Computed values

Within DFT-r2SCAN, BiGaO$_{3}$ (space group #54) is found to have an a of 5.444 Å, a b-axis lattice constant of 5.155 Å, a lattice parameter c of 9.965 Å, a D$_{calc}$ of 7.760 g cm⁻³, an average nearest-neighbor distance ⟨d$_{NN}$⟩ of 1.923 Å and a mean bond length at the Ga site for 4-fold coordination of 1.864 Å. Measurements on it find a = 5.416, b = 5.133, c = 9.937 Å (time-of-flight neutron powder diffraction, on the paper's own axes).

Ti4PtZn (space group P4/mmm) was studied in DFT-r2SCAN, where its a equals 3.109 Å, its lattice parameter c equals 9.923 Å, its D$_{calc}$ equals 7.822 g cm⁻³, its average nearest-neighbor distance ⟨d$_{NN}$⟩ equals 2.732 Å and its shortest interatomic distance d$_{min}$ equals 2.722 Å.

The point defect N$_{O}$ (site 3 of 5) in Lu$_{2}$TiSiO$_{7}$ (space group #8) (sublattice concentration 1/21) was studied in DFT-r2SCAN, where its a equals 6.742 Å, its b-axis lattice constant equals 9.045 Å, its lattice parameter c equals 4.995 Å, its average bond length at the dopant site (2 nearest neighbors) equals 1.806 Å and its volume change per atom equals 0.820 %.

Cl substituting for S (site 4 of 7) in NbW3S7Se (space group Cm) (1 in 14) was studied in r²SCAN+D3(BJ), where its a equals 25.41 Å, its b-axis lattice constant equals 3.225 Å, its lattice parameter c equals 5.582 Å, its average bond length at the dopant site (3 nearest neighbors) equals 2.493 Å and its volume change per atom equals 0.210 %.